cuprite-structure Ag2O: theory against experiment

Lattice constant a. In the lab it is 4.72 Å (cuprite). Calculations give 4.639 Å with DFT (LDA).

Highest zone-center phonon (calculated without LO-TO splitting). Measurements give 540 cm⁻¹ (powder, 300 K, far-infrared absorption). Calculations give 474.4 cm⁻¹ with SevenNet-l3i5 (machine-learned potential), 568.1 cm⁻¹ with WC, 549.1 cm⁻¹ with DFT-r2SCAN and 599 cm⁻¹ with DFT (LDA).

Density. In the lab it is 7.22 g/cm³ (cubic, 298 K), 7.143 g/cm³ and 7.1 g/cm³ (293 to 298 K). Calculations give 7.707 g/cm³ with DFT (LDA).

Debye temperature. Measurements give 90 K. Calculations give 91.82 K with MACE-MPA-0 (machine-learned potential) and 61.57 K with DFT-PBE.